First-principles data

Calculations on triclinic Cu3Nb2O8 (P-1) with r2SCAN+U yield a mean atomic volume of 12.5 Å³ per atom. Calculations on K3LiHf2Te6 (C2/m) with r2SCAN+rVV10 yield a mean atomic volume of 31.9 Å³ per atom. Calculations on tetragonal RbAg2PSe4 (I-42m) with r2SCAN+rVV10 yield a mean atomic volume of 26.0 Å³ per atom. With DFT-r2SCAN, we obtain for K2C5O9N8 (P-1) a mean atomic volume of 12.8 Å³ per atom. When K2C5O9N8 (P-1) is measured, the volume is 12.75 Å³/atom (293 K, diffraction). Calculations on hexagonal Sc4GeC2S (P-6m2) with DFT-r2SCAN yield a mean atomic volume of 16.1 Å³ per atom. With DFT-r2SCAN, we obtain for orthorhombic Ca3Zn2In (Cmmm) a mean atomic volume of 25.8 Å³ per atom. With r2SCAN+U, we obtain for BiGaCrO5 (C2/c) a mean atomic volume of 12.1 Å³ per atom. Calculations on KOsH2Br8 (P-1) with r2SCAN+rVV10 yield a mean atomic volume of 28.9 Å³ per atom. Calculations on monoclinic Sr4Ir3C5 (C2/m) with DFT-r2SCAN yield a mean atomic volume of 19.1 Å³ per atom. With DFT-r2SCAN, we obtain for trigonal BaSrPd2P2 (P-3m1) a mean atomic volume of 23.2 Å³ per atom. Calculations on Pd3Pt2Zn (Cmmm) with DFT-r2SCAN yield a mean atomic volume of 14.7 Å³ per atom. Calculations on C20H20CdN2O8 (P-1) with r2SCAN+rVV10 yield a mean atomic volume of 9.2 Å³ per atom. Calculations on tetragonal YPS (P4/nmm) with DFT-r2SCAN yield a mean atomic volume of 19.4 Å³ per atom. Calculations on hexagonal ScMgCu (P-62m) with DFT-r2SCAN yield a mean atomic volume of 18.6 Å³ per atom. With DFT-r2SCAN, we obtain for orthorhombic Y6Ru5In (Cmmm) a mean atomic volume of 20.5 Å³ per atom. Calculations on K2TlTaTe4 (I-4) with r2SCAN+rVV10 yield a mean atomic volume of 41.5 Å³ per atom. Calculations on triclinic C20H30N10P2PtS2 (P-1) with r2SCAN+rVV10 yield a mean atomic volume of 9.2 Å³ per atom. With r2SCAN+rVV10, we obtain for monoclinic C12H12CoN10O2S2 (P2_1/c) a mean atomic volume of 10.8 Å³ per atom. With DFT-r2SCAN, we obtain for hexagonal Zr6PdSb2 (P-62m) a mean atomic volume of 22.0 Å³ per atom. With r2SCAN+rVV10, we obtain for monoclinic Tl2Mg3Cl8 (C2/m) a mean atomic volume of 26.8 Å³ per atom. Calculations on monoclinic Ba2SiO4 (P2_1/m) with DFT-r2SCAN yield a mean atomic volume of 17.8 Å³ per atom. Experimentally, Ba2SiO4 (Pnma) has a volume of 15.84 Å³/atom (diffraction). With DFT-r2SCAN, we obtain for tetragonal Sc2Zn2Al (P4/mbm) a mean atomic volume of 18.4 Å³ per atom. With DFT-r2SCAN, we obtain for orthorhombic ScNiC2 (Amm2) a mean atomic volume of 10.6 Å³ per atom. With DFT-r2SCAN, we obtain for LiGdPtSn (F-43m) a mean atomic volume of 19.2 Å³ per atom.